Calculated properties

Ti<sub>2</sub>HfCN<sub>2</sub> (P-3m1); PET-OMat-S (machine-learned potential); elastic constant C44 172.2 GPa; Poisson's ratio (Hill average) 0.227; longitudinal speed of sound in a polycrystal 7.542 km/s; transverse speed of sound in a polycrystal 4.481 km/s; elastic Debye temperature 672.6 K
WSiC<sub>2</sub> (R3m); PET-OMat-S (machine-learned potential); elastic constant C44 66.36 GPa; Poisson's ratio (Hill average) 0.337; longitudinal speed of sound in a polycrystal 6.199 km/s; transverse speed of sound in a polycrystal 3.071 km/s; elastic Debye temperature 452.0 K
ordered AlP<sub>0.5</sub>As<sub>0.5</sub> (R3m); SevenNet-l3i5+D3(BJ) (machine-learned potential); elastic constant C44 30.49 GPa
Al2NP (R3m); PET-OMAD-S (machine-learned potential); elastic constant C44 51.76 GPa; Poisson's ratio (Hill average) 0.284; Vickers hardness (empirical estimate) 8.726 GPa; longitudinal speed of sound in a polycrystal 8.348 km/s; transverse speed of sound in a polycrystal 4.585 km/s; elastic Debye temperature 617.8 K
TaNb<sub>2</sub>VN<sub>4</sub> (R3m); PET-OMat-S (machine-learned potential); elastic constant C44 112.0 GPa; Poisson's ratio (Hill average) 0.358; longitudinal speed of sound in a polycrystal 6.234 km/s; transverse speed of sound in a polycrystal 2.931 km/s; elastic Debye temperature 447.7 K
rock-salt HfN (Fm-3m); LAK; elastic constant C44 125.4 GPa; Poisson's ratio (Hill average) 0.256; longitudinal speed of sound in a polycrystal 6.035 km/s; transverse speed of sound in a polycrystal 3.458 km/s; elastic Debye temperature 503.1 K [experiment: C44 150 GPa (rock salt), Poisson's ratio 0.28 (sound velocity), Debye temperature 291 K (NaCl type, 298 K, diffraction, X-ray Debye-Waller factors)]
fcc ruthenium; SCAN; elastic constant C44 275.4 GPa; Poisson's ratio (Hill average) 0.245; longitudinal speed of sound in a polycrystal 6.941 km/s; transverse speed of sound in a polycrystal 4.035 km/s; elastic Debye temperature 564.6 K [experiment: Ru (A3, P63/mmc): Debye temperature 580 K; Ru (P63/mmc): longitudinal speed of sound 6.78 km/s (single crystal, 295 K); Ru (hcp, P63/mmc): Poisson's ratio 0.25, transverse speed of sound 3.74 km/s]
InGaSeTe (R3m); PBE+D4 (remark: doubtful); elastic constant C44 11.99 GPa; Poisson's ratio (Hill average) 0.265
Hf<sub>3</sub>Sb<sub>2</sub>S<sub>3</sub> (P-62m); MACE-MPA-0 (machine-learned potential); elastic constant C44 29.99 GPa; Poisson's ratio (Hill average) 0.290; longitudinal speed of sound in a polycrystal 3.854 km/s; transverse speed of sound in a polycrystal 2.096 km/s; elastic Debye temperature 246.8 K
HfNbCN (P4/mmm); PET-OMAD-S (machine-learned potential); elastic constant C44 120.2 GPa; Poisson's ratio (Hill average) 0.256; longitudinal speed of sound in a polycrystal 6.554 km/s; transverse speed of sound in a polycrystal 3.754 km/s; elastic Debye temperature 553.4 K
CdCo3O4 (P-4m2); PET-OMat-S (machine-learned potential) (remark: not the ground state); elastic constant C44 40.88 GPa
ScIn<sub>3</sub>C<sub>3</sub> (P6<sub>3</sub>/mmc); PET-OMat-S (machine-learned potential); elastic constant C44 56.36 GPa
CrCo<sub>3</sub> (R-3m); MEAM (force field); elastic constant C44 55.34 GPa; Poisson's ratio (Hill average) 0.356; longitudinal speed of sound in a polycrystal 5.875 km/s; transverse speed of sound in a polycrystal 2.779 km/s; elastic Debye temperature 416.0 K
YPbPSe (P4/mmm), on the lattice of YPbPS; PBE; elastic constant C44 21.43 GPa; Poisson's ratio (Hill average) 0.282; longitudinal speed of sound in a polycrystal 4.512 km/s; transverse speed of sound in a polycrystal 2.485 km/s; elastic Debye temperature 283.3 K
YZnFeO4 (R3m); PET-OMat-S (machine-learned potential); elastic constant C44 61.54 GPa; Poisson's ratio (Hill average) 0.326; longitudinal speed of sound in a polycrystal 6.598 km/s; transverse speed of sound in a polycrystal 3.353 km/s; elastic Debye temperature 477.1 K
VMo<sub>2</sub>TaC<sub>4</sub> (R3m); PET-OMAD-S (machine-learned potential); elastic constant C44 187.5 GPa
tungsten carbide (WC) (F-43m); PBE; elastic constant C44 22.39 GPa; Poisson's ratio (Hill average) 0.444; longitudinal speed of sound in a polycrystal 4.913 km/s; transverse speed of sound in a polycrystal 1.554 km/s; elastic Debye temperature 224.4 K [experiment: WC (P-6m2): longitudinal speed of sound 6.89 km/s (ultrasonic), transverse speed of sound 4.3 km/s (ceramic, hot-pressed, 2.8 wt% W2C, about 1% porosity); WC (hexagonal, P-6m2): Poisson's ratio 0.22, Debye temperature 493 K (calorimetric, computed per mole of metal atoms only, low-temperature specific heat)]
RuAl<sub>2</sub> (I4/mmm); vdW-DF-C09; elastic constant C44 172.8 GPa; Poisson's ratio (Hill average) 0.210; longitudinal speed of sound in a polycrystal 7.442 km/s; transverse speed of sound in a polycrystal 4.511 km/s; elastic Debye temperature 617.2 K [experiment: RuAl2 (orthorhombic TiSi2 type, Fddd): Debye temperature 520 K (ceramic, from elastic constants, ultrasonic pulse echo)]
GaAl2B3As6 (P3m1); MACE-MPA-0 (machine-learned potential); elastic constant C44 31.85 GPa; Poisson's ratio (Hill average) 0.294; Vickers hardness (empirical estimate) 5.412 GPa; longitudinal speed of sound in a polycrystal 5.220 km/s; transverse speed of sound in a polycrystal 2.818 km/s; elastic Debye temperature 353.6 K
AlNO<sub>4</sub> (P3<sub>2</sub>21); SevenNet-l3i5+D3(BJ) (machine-learned potential); elastic constant C44 46.17 GPa; Poisson's ratio (Hill average) 0.287; longitudinal speed of sound in a polycrystal 6.633 km/s; transverse speed of sound in a polycrystal 3.627 km/s; elastic Debye temperature 551.2 K
LaTi<sub>2</sub>TaO<sub>8</sub> (I-4m2); SevenNet-l3i5 (machine-learned potential); elastic constant C44 4.89 GPa; Poisson's ratio (Hill average) 0.415; longitudinal speed of sound in a polycrystal 5.851 km/s; transverse speed of sound in a polycrystal 2.232 km/s; elastic Debye temperature 317.4 K
ordered Ta<sub>0.5</sub>Nb<sub>0.5</sub>C (P-6m2); PET-OMat-S (machine-learned potential); elastic constant C44 59.74 GPa
MgZn<sub>2</sub>O<sub>3</sub> (P3m1); MACE-MPA-0 (machine-learned potential); elastic constant C44 37.91 GPa
CsCl-type RuTi; optB88-vdW; elastic constant C44 83.55 GPa; Poisson's ratio (Hill average) 0.293; longitudinal speed of sound in a polycrystal 6.522 km/s; transverse speed of sound in a polycrystal 3.529 km/s; elastic Debye temperature 479.2 K
tin nitride (Sn<sub>3</sub>N<sub>4</sub>) (P31c); MACE-MPA-0 (machine-learned potential); elastic constant C44 38.02 GPa
MgHg<sub>2</sub>SeTe<sub>2</sub> (P3m1), in the MgCd<sub>2</sub>SeTe<sub>2</sub> lattice; PET-MAD-S 1.6 (machine-learned potential); elastic constant C44 10.65 GPa; Poisson's ratio (Hill average) 0.368; longitudinal speed of sound in a polycrystal 2.999 km/s; transverse speed of sound in a polycrystal 1.370 km/s; elastic Debye temperature 144.2 K
Ba2GaTaO6 (P4/mmm); MACE-MPA-0 (machine-learned potential); elastic constant C44 94.32 GPa; Poisson's ratio (Hill average) 0.247; longitudinal speed of sound in a polycrystal 5.842 km/s; transverse speed of sound in a polycrystal 3.384 km/s; elastic Debye temperature 465.8 K
CrMoC<sub>2</sub> (R-3m); PET-OMat-S (machine-learned potential); elastic constant C44 158.8 GPa; Poisson's ratio (Hill average) 0.273; longitudinal speed of sound in a polycrystal 7.587 km/s; transverse speed of sound in a polycrystal 4.242 km/s; elastic Debye temperature 663.7 K
ordered SnS<sub>1.75</sub>Se<sub>0.25</sub> (R3m); MACE-MPA-0+D3(BJ) (machine-learned potential); elastic constant C44 26.67 GPa
Be<sub>2</sub>Zn<sub>2</sub>S<sub>3</sub>Se (P3m1); SevenNet-0 (machine-learned potential); elastic constant C44 29.96 GPa; Poisson's ratio (Hill average) 0.293; longitudinal speed of sound in a polycrystal 5.557 km/s; transverse speed of sound in a polycrystal 3.006 km/s; elastic Debye temperature 380.0 K
Fe<sub>3</sub>TeO<sub>6</sub> (R3); SevenNet-l3i5 (machine-learned potential); elastic constant C44 22.52 GPa; Poisson's ratio (Hill average) 0.343; longitudinal speed of sound in a polycrystal 4.806 km/s; transverse speed of sound in a polycrystal 2.347 km/s; elastic Debye temperature 346.3 K
HgZnSSe (R3m); MACE-MPA-0 (machine-learned potential); elastic constant C44 16.07 GPa; Poisson's ratio (Hill average) 0.337; longitudinal speed of sound in a polycrystal 3.555 km/s; transverse speed of sound in a polycrystal 1.762 km/s; elastic Debye temperature 200.5 K